DFT results

Compound	Space group	System	Functional	Remark	Result	measured
Mn2Sb	P4/nmm	spins ferromagnetic	DFT (PBEsol)	-	lattice parameter along the a axis 3.865 angstrom; lattice parameter c 6.222 angstrom; ρ 8.278 g cm⁻³; ⟨dNN⟩ 2.614 angstrom	Mn2Sb (P4/nmm): density = 7 g/cm³; Mn2Sb (tetragonal Cu2Sb-type, P4/nmm): a = 4.078, c = 6.557 Å
Fe₃Ni₅Zn₂	P4/mmm	ε_biax = -0.75% in the (001) plane	DFT (PBE)	-	lattice parameter along the a axis 2.561 angstrom; lattice parameter c 17.62 angstrom; ρ 8.504 g cm⁻³; ⟨dNN⟩ 2.513 angstrom; shortest Fe nearest-neighbour distance 2.497 angstrom; maximum distance from Fe to its first-shell neighbors 2.561 angstrom	-
YInN₂	I4/mmm	-	DFT (r2SCAN)	doubtful: it includes the strain energy of another functional's geometry	energy relative to the ordered P4/nmm structure 19.22 meV/atom	-
Ru₂Pt₂GeSi₃	Pm	-	DFT (PBE)	-	mean distance between the ruthenium site and the 10 closest atoms 2.698 angstrom	-